[r2SCAN+D3(BJ)-ATM] monoclinic Au2HgSiS3Te (Cm) (remark: doubtful: it relaxed to a cell whose proportions differ from the given one's by over 8%): E_f = -0.2 eV atom⁻¹
[HSE06+BSE] trigonal AlBN2 (P3m1), +1% biaxial strain in the (0001) plane, other dimensions held: index of refraction n at a wavelength of 589 nm accounting for electron-hole attraction = 2.277
[r²SCAN] orthorhombic Fr2Mn2Br5Cl (Amm2) (remark: not the ground state): average volume per atom = 34 Å3/atom
[DFT-LDA] orthorhombic Y2SSe2 (Immm): E_f = -2.0 eV atom⁻¹
[GGA-PBEsol] cubic KNa2P (Fm-3m): minimum optical phonon frequency ω_min at the Γ point (imaginary modes negative) = 125.6 cm⁻¹, optical anisotropy Δn (n_e − n_o) = 0.000
[HSE] cubic ScAgZnAl (F-43m), +1% biaxial strain in the (001) plane: mean Fermi velocity ⟨v_F⟩ = 9.039 10⁵ m/s, E_strain = 0.899 meV atom⁻¹, half-trace of the in-plane stress tensor (compression negative) = 0.563 GPa
[PET-MAD-S 1.6 (machine-learned potential)] orthorhombic BeZnSeTe (Pmm2), +2.4% uniaxial strain along [001]: average volume per atom = 23 Å3/atom
[HSE] monoclinic SnCO2Cl (C2/m): theoretical band gap = 3.5 eV
[GGA-PBEsol] monoclinic PdAlTe4 (C2/m), -2.4% biaxial strain in the (001) plane: electronic density of states near the Fermi level (within about 0.2 eV) = 0.431 states/eV per atom, E_strain = 9.120 meV atom⁻¹, half-trace of the in-plane stress tensor (compression negative) = -2.449 GPa
[HSE] monoclinic Na2ThAu2Se4 (C2/m) (remark: doubtful: it includes the strain energy of another functional's geometry): E_f = -1.1 eV atom⁻¹
[MACE-MPA-0 (machine-learned potential)] tetragonal scheelite BVO, +1% biaxial strain in the (001) plane: average volume per atom = 13 Å3/atom [expt.: unstrained BiVO4 (Pbcn): volume 13.51 Å³/atom (diffraction)]
[r²SCAN] tetragonal CaAgGeSi2 (I4mm): product of resistivity and electron mean free path along the c direction = 68.16 10⁻¹⁶ Ω m²
[CHGNet 0.3.0 (machine-learned potential)] rhombohedral NiPt (R-3m) (remark: without LO-TO splitting): highest Γ-point phonon frequency = 205 cm⁻¹
[r2SCAN+D3(BJ)] PtSSe (P3m1), at 2 GPa: cell length a = 3.641 Å, length of lattice vector c = 19.42 Å, density = 9.119 g/cm3, average nearest-neighbor distance ⟨d_NN⟩ = 2.441 Å, shortest S–neighbor distance in the first coordination shell = 2.405 Å, distance from S to its farthest first-shell neighbor = 2.415 Å
[GGA-PBEsol] monoclinic ordered CdS0.8Se0.2 (Cm): average volume per atom = 25 Å3/atom
[r²SCAN] orthorhombic ordered W0.5Mo0.5Pt (Pmm2): E_f = -0.3 eV atom⁻¹